First-principles data

Q: What does DFT (PBEsol) give for Ge3As4 (I-43d)?
A: The V/N is 22 A^3/atom.

Task: estimate the GFN1-xTB (tight binding) result for In2PAs (P-4m2) (+2% [001] uniaxial strain).
Answer: V/N 27 A^3/atom

Q: What does DFT-LDA give for zinc-blende CdTe (F-43m)?
A: The V/N is 33 A^3/atom.
Measurements on it find a volume of 34.01 Å³/atom (diffraction).

Task: estimate the MACE-MPA-0 (machine-learned potential) result for ZrHfO4 (R-3m).
Answer: V/N 11 A^3/atom

Task: estimate the PET-OMAD-S+D3(BJ) (machine-learned potential) result for wurtzite AlN (P63mc).
Answer: V/N 10 A^3/atom
Experimentally, it has a volume of 10.43 Å³/atom (diffraction).

Task: estimate the DFT (PBE) result for Pb2FeNbO6 (Pmm2).
Answer: V/N 15 A^3/atom

Task: estimate the PET-OMAD-S (machine-learned potential) result for calcite-type GaBO3 (-0.5% [1-100] uniaxial strain).
Answer: V/N 9 A^3/atom
Experiment gives unstrained GaBO3 (R-3c) a volume of 8.53 Å³/atom (100 K, diffraction).

Q: What does PET-MAD-S 1.6 (machine-learned potential) give for TiWSn4 (Fdd2)?
A: The V/N is 21 A^3/atom.

Q: What does MACE-MPA-0 (machine-learned potential) give for CaCdCo2Al8 (Cmmm)?
A: The V/N is 18 A^3/atom.

Task: estimate the DFT (PBEsol) result for CuZn6O7 (R3m).
Answer: V/N 12 A^3/atom

Task: estimate the PET-OMat-S (machine-learned potential) result for GePbCSn (P3m1).
Answer: V/N 25 A^3/atom

Task: estimate the DFT (PBE) result for CuCdZn2O4 (Amm2).
Answer: V/N 14 A^3/atom

Task: estimate the SevenNet-0+D3(BJ) (machine-learned potential) result for Li6LaYBi4 (P2/m).
Answer: V/N 23 A^3/atom

Task: estimate the r2SCAN meta-GGA result for Sr2BiNbO6 (I4/m).
Answer: V/N 15 A^3/atom

Q: What does PET-OMAD-S (machine-learned potential) give for ferroelectric LiNbO3 (R3c) (-1% uniaxial strain along [11-20])?
A: The V/N is 10 A^3/atom.
In experiments on unstrained LiNbO3 (R3c), the volume is 10.63 Å³/atom (293 K, diffraction).

Q: What does DFT (PBEsol) give for MoNi (R-3m)?
A: The V/N is 13 A^3/atom.

Task: estimate the DFT (PBEsol) result for MgAs2TiS6 (R3).
Answer: V/N 21 A^3/atom

Task: estimate the DFT-LDA result for Te8S (C2).
Answer: V/N 31 A^3/atom

Task: estimate the PBE+U result for Sr2CoGaO5 (Fmmm).
Answer: V/N 14 A^3/atom

Task: estimate the DFT (PBEsol) result for WC-type NbN (P-6m2).
Answer: V/N 11 A^3/atom
Measurements on NbN (P-6m2) find a volume of 10.44 Å³/atom (diffraction).

Q: What does DFT (PBEsol) give for TaNbCN (P4/mmm) (ε_biax = +2.4% in the (001) plane)?
A: The V/N is 11 A^3/atom.

Q: What does SevenNet-l3i5 (machine-learned potential) give for Co4Al3Si (R3) (ε_biax = -0.8% in the (0001) plane)?
A: The V/N is 12 A^3/atom.

Task: estimate the DFT-LDA result for Cs2AgYF6 (I4/mmm).
Answer: V/N 18 A^3/atom

Task: estimate the optB88-vdW result for AuBr (Fm-3m).
Answer: V/N 25 A^3/atom
Experiment gives AuBr (I41/amd) a volume of 27.85 Å³/atom (diffraction).